Within r2SCAN meta-GGA, niobium beryllium hydride (NbBe₂H₉) in P422 is found to have a computed energy gap of 0.00 eV. Ba2Cu2Cd2S5 in C2/m was studied in HSE06 hybrid DFT, where its computed energy gap equals 2.19 eV. When it is measured, the band gap is 2.21 eV (UV-vis diffuse reflectance). SnO(OH)₂ in Cm was studied in r²SCAN+rVV10, where its computed energy gap equals 3.39 eV. strontium cadmium tungsten oxide (Sr₂CdWO₆) in C2/m was studied in r2SCAN meta-GGA, where its computed energy gap equals 3.56 eV. Within DD-r²SCANH, barium holmium aluminum oxide (Ba₁₂Ho₇AlO₂₄) in P1̄ (remark: 4f levels left out) is found to have a computed energy gap of 5.85 eV. Within GGA-PBE, LaAuPb in F-43m is found to have a computed energy gap of 0.00 eV. Within HSEsol, sodium titanium nitride (Na₂TiN₂) in Ibam is found to have a computed energy gap of 2.88 eV. LuY3W2O12 in P2/c was studied in r²SCANh, where its computed energy gap equals 4.52 eV. NaB₂F₇ in P2₁2₁2 was studied in GGA-PBE, where its computed energy gap equals 7.89 eV. Within DD-r²SCANH with spin-orbit coupling, orthorhombic CaPbO₃ is found to have a computed energy gap of 2.18 eV. cerium zinc silicide (CeZnSi) in P6₃/mmc was studied in r2SCAN meta-GGA, where its computed energy gap equals 0.00 eV. Within r2SCAN meta-GGA, LuFeGa₅ intermetallic in P4/mmm is found to have a computed energy gap of 0.00 eV. CsTeClF₆ in R3m was studied in HSE06 hybrid DFT, where its computed energy gap equals 1.61 eV. Within HSE06 hybrid DFT, SrTh4O9 in I-4 is found to have a computed energy gap of 4.70 eV. sodium thallium bismuth fluoride (NaTl₂BiF₆) in Fm3̄m was studied in DD-r²SCANH with spin-orbit coupling, where its computed energy gap equals 6.32 eV. cesium lead mercury telluride (Cs₂PbHgTe₄) in I4̄2m was studied in HSE06 hybrid DFT, where its computed energy gap equals 0.60 eV. Within r²SCAN+rVV10, ThNBr in P4/nmm is found to have a computed energy gap of 2.86 eV. BaMg(SO4)2 in P-3 was studied in GW (G0W0 from r²SCAN), where its computed energy gap equals 9.67 eV. Within r2SCAN meta-GGA, CsV2O5 in P21/m is found to have a computed energy gap of 0.66 eV. Within GGA-PBE, rock-salt ScS in Fm-3m (no spin) is found to have a computed energy gap of 0.00 eV. When ScS (Fm-3m) is measured, the band gap is 0 eV (a metal, no gap). calcite LuBO3 in R-3c was studied in HSE06 hybrid DFT, where its computed energy gap equals 7.07 eV. MgIn2S4 in P3m1 was studied in r²SCAN+rVV10, where its computed energy gap equals 0.13 eV. ordered SiSe₀.₅S₁.₅ in P222₁ was studied in r²SCANh, where its computed energy gap equals 3.81 eV. CsLuCd2Te4 in P3m1 was studied in r2SCAN meta-GGA, where its computed energy gap equals 1.71 eV.